Computed values

HfSiO4 (space group #166) was studied in GGA-PBEsol, where its electron effective mass equals 0.84 m_e.

HfNbN2 (space group P4/mmm) was studied in AM05 (remark: doubtful: it includes the strain energy of another functional's geometry), where its formation energy equals -1.43 eV/atom.

Within MACE-MPA-0 (machine-learned potential), CuMnP (space group #129) (ε_[100] = +2.4%, uniaxial) is found to have an energy relative to the unstrained cell of 1.010 meV/atom and a uniaxial stress, positive in tension of 1.173 GPa.

Co2PtAl4 (space group #8) (using the Co2NiAl4 cell parameters) was studied in GGA-PBEsol, where its magnetic moment equals 0.04 μB/atom.

ZnGeO2 (space group P4mm) was studied in DFT-LDA (remark: without LO-TO splitting), where its highest zone-center phonon equals 588 cm-1.

Sc2GaAlO6 (space group P-6m2) (+1.5% biaxial strain in the (10-10) plane, other dimensions held) was studied in GGA-PBEsol, where its calculated smallest direct gap equals 3.099 eV.

Au2PbP2 (space group #63) (-1.5% biaxial strain parallel to (001)) was studied in GGA-PBEsol, where its volume equals 20.2 Å³/atom. Measurements on unstrained Au2PbP2 (Cmcm) find a volume of 20.64 Å³/atom (diffraction).

Within GGA-PBE, Ba3ZrTi2O9 (space group #164) is found to have a hole mass (harmonic mean over directions) of 1.161 m_e.

Within GGA-PBEsol, AgCu2Al3O6 (space group #12) (biaxially strained by -1.5% in the (001) plane, cell otherwise fixed) is found to have a mean distance to the nearest neighbour of 1.870 Å, a shortest distance from Al to its first shell of neighbours of 1.855 Å and a longest distance from Al to its first shell of neighbours of 1.938 Å.

Fe2CoNi (space group Pmmm) was studied in GGA-PBEsol, where its magnetic moment equals 1.77 μB/atom.

Sr2TiBiO6 (space group #225) was studied in PET-OMat-S (machine-learned potential), where its volume equals 14.4 Å³/atom.

BiCuSeO (space group #129) (+1.6% strain along the [100] axis, no transverse cell relaxation) was studied in AM05 (remark: doubtful: the gap is so narrow that the bands may be crossed or inverted), where its calculated smallest direct gap equals 0.100 eV.

Within r²SCAN, HfTi2 (space group C2/m) (-2.4% uniaxial strain along [001]) is found to have a density of states within about 0.2 eV of the Fermi level of 0.965 states/eV per atom, an energy relative to the unstrained cell of 4.791 meV/atom and a uniaxial stress, positive in tension of -3.187 GPa.

Pt2Ru2GeSi3 (space group Pm) (-3% biaxial strain in the (001) plane) was studied in GGA-PBEsol, where its density of states within about 0.2 eV of the Fermi level equals 0.091 states/eV per atom, its energy relative to the unstrained cell equals 26.94 meV/atom and its mean in-plane stress, positive in tension equals -10.56 GPa.

Within SevenNet-l3i5 (machine-learned potential), Ca2LaNbO6 (space group #225) is found to have a formation energy of -2.70 eV/atom.

GeSi2O6 (space group #21) (using the SnSi2O6 cell parameters) was studied in GGA-PBE (remark: doubtful), where its calculated band gap equals 3.41 eV.